Calculations on CdAl₂SeTe₃ [P1] with DFT-LDA yield a volume of 29.3 Å³ per atom. Calculations on aluminum antimonide (AlSb) (-1.2% (001) biaxial strain) with rSCAN yield a volume of 29.2 Å³ per atom. In experiments on unstrained AlSb (F-43m), the volume is 28.86 Å³/atom (diffraction). Calculations on Cd₆BeS₇ [R3m] with PET-MAD-S 1.6 (machine-learned potential) yield a volume of 23.8 Å³ per atom. With PET-OMAD-S (machine-learned potential), we obtain for HfGeO4 [P-421m] a volume of 10.9 Å³ per atom. Experiment gives HfGeO4 (I41/a) a volume of 10.34 Å³/atom (diffraction).